ordered Hg0.5Cd0.5S [Cm, no. 8]; HSE06; theoretical minimum direct band gap 1.192 eV
Ga4N3P [Cm, no. 8]; GGA-PBEsol (remark: without LO-TO splitting); top zone-centre optical mode 584 1/cm
NaCl-type baria, -0.5% isotropic strain within the (001) plane; rigid-ion Morse (force field); E_strain 0.499 meV/atom; avg. in-plane stress (+ = tension) -0.780 GPa
LaNiCuSi [P63mc]; GGA-PBEsol; lowest optical phonon frequency at Γ (imaginary shown as negative) 58.19 1/cm; phonon-limited basal-plane resistivity at 300 K 27.76 μΩ·cm; phonon-limited resistivity along the c axis at 300 K 60.45 μΩ·cm; EPC constant λ 0.573; electronic mean free path at T = 300 K 4.397 nm
Ga3BN4 [P-43m, no. 215]; r2SCAN+D3(BJ); heat of formation -0.62 eV atom⁻¹
Zn4As2IBr [I-4], -1.6% biaxial strain in the (100) plane; MACE-MPA-0 (machine-learned potential); E_strain 1.700 meV/atom; avg. in-plane stress (+ = tension) -0.625 GPa
Ni5Li [P4/mmm]; r²SCAN (remark: without LO-TO splitting); top zone-centre optical mode 387 1/cm
ordered Cs0.5K0.5BeBr3 [Cm, no. 8], -1.5% isotropic strain within the (100) plane; SevenNet-l3i5 (machine-learned potential); volume 34.4 Å³ per atom
BaSr2ZnSi2O8 [P-3m1, no. 164], -2.25% isotropic strain within the (11-20) plane; HSE06; theoretical minimum direct band gap 6.692 eV
CdMg4S4Se [R3m]; GGA-PBEsol; me* 0.21 m_0
AgLaZnIn2 [I4mm, no. 107]; SevenNet-0 (machine-learned potential); G_VRH 13.74 GPa; Young's modulus (Voigt–Reuss–Hill average) 38.20 GPa; C11 69.50 GPa; C12 43.11 GPa; C13 55.20 GPa; C33 94.52 GPa
YTi2TaO8 [I-4m2, no. 119]; GGA-PBEsol; bulk elastic modulus 196 GPa
BeAg2IBr3 [Cm]; rSCAN (remark: doubtful: it includes the strain energy of another functional's geometry); heat of formation -0.78 eV atom⁻¹
NbTi4Mo [P3m1, no. 156]; PET-OMat-S (machine-learned potential); bulk elastic modulus 131 GPa
baddeleyite-type TaNO, -1% isotropic strain within the (001) plane; GGA-PBEsol (remark: without LO-TO splitting); top zone-centre optical mode 846 1/cm; vs experiment: unstrained TaNO (P21/c): highest zone-centre phonon 835 cm⁻¹ (powder, Raman at ambient conditions)
Sn2PbSi5 [Cm, no. 8]; r²SCAN; max. Γ phonon freq. (computed cell) 482.5 1/cm; energy of mixing ΔE_mix (reference states: Sn3Si5 and Pb3Si5, both in space group Cm) 4.248 meV/atom
Sc2IrNi3 [R-3m, no. 166]; r²SCAN; heat of formation -0.64 eV atom⁻¹
AlB2N2P [I-4m2, no. 119], +3% axial strain along [001] at fixed cross-section; MS2; E_strain 10.35 meV/atom; uniaxial stress (tension positive) 12.10 GPa
MnNi2Ga [Fm-3m]; r²SCAN; net spin moment 1.18 μB/atom; vs experiment: saturation moment per atom 1.04 μB
LuLi2GaS4 [I-4, no. 82]; SCAN (remark: doubtful: it includes the strain energy of another functional's geometry); heat of formation -1.51 eV atom⁻¹
MgRuIrSn [F-43m, no. 216]; GGA-PBEsol; volume 15.4 Å³ per atom
Ta2ZrSi2C5 [P3m1, no. 156]; HSE06; mean density of states in a window of roughly ±0.2 eV centred on EF 0.184 states/eV per atom
scheelite-type PbWO4 [I41/a]; LDA (remark: doubtful: it includes the strain energy of another functional's geometry); heat of formation -2.16 eV atom⁻¹; vs experiment: formation enthalpy -1121 kJ/mol (298 K, Kubaschewski's thermochemical tables)
Y6In2GaP3 [C2/m, no. 12], +0.5% isotropic strain within the (010) plane; r²SCAN; mean density of states in a window of roughly ±0.4 eV centred on EF 0.440 states/eV per atom; E_strain 0.507 meV/atom; avg. in-plane stress (+ = tension) 0.626 GPa